DFT results

formula, symmetry, case, method, volume per atom [Å^3/atom], lab value
ordered Na0.5Li0.5S, "P63/mmc, No. 194", -, PBE, 19.9, -
ordered In0.5Ga0.5Sb0.75P0.25, "R3m, No. 160", +1.5% [11-20] uniaxial strain, PBE, 30.9, -
alpha-Ta2C, P-3m1, +1% biaxial strain in the (0001) plane, PET-OMat-S (machine-learned potential), 14.1, "unstrained Ta2C (P-3m1): volume = 13.77 Å³/atom (293 K, diffraction)"
CuAu-ordered InGaSb2, P-4m2, -, LDA, 31.1, -
Ta2NbN3, P-6, -2.25% biaxial strain in the (10-10) plane, SevenNet-l3i5 (machine-learned potential), 11.4, -
Br6Cs2InSb, "Fm-3m, No. 225", -, PET-OMat-S (machine-learned potential), 41.6, -
Ag2MnO10V3, "Pm, No. 6", -, PBE+U, 13.7, -
Ge5HfPb4, "I-4, No. 82", -, r²SCAN, 31.2, -
BiKLaO6Ti, "F-43m, No. 216", -, MACE-MPA-0 (machine-learned potential), 14.1, -
Ir6Ta5Ti, "P2/m, No. 10", pressurized to 12 GPa, PBE, 15.3, -
cubic Laves phase HfZn2, -, -, PBE, 16.3, volume = 16.34 Å³/atom (diffraction)
delta-GaSe, P63mc, -, MACE-MPA-0+D3(BJ) (machine-learned potential), 24.7, volume = 24.41 Å³/atom (diffraction)
LiGaSn2As4, I-4, at 3 GPa, PBE, 24.9, -
ordered Ta0.5Nb0.5ZrSi2, "Pmmm, No. 47", pressurized to 2.5 GPa, PBEsol, 16.1, -
face-centered cubic tantalum, -, -, r²SCAN, 18.7, Ta (P-421m): volume = 18.34 Å³/atom (diffraction)
alpha-beryllium chloride, -, -, LDA, 20.2, volume = 22.58 Å³/atom (diffraction)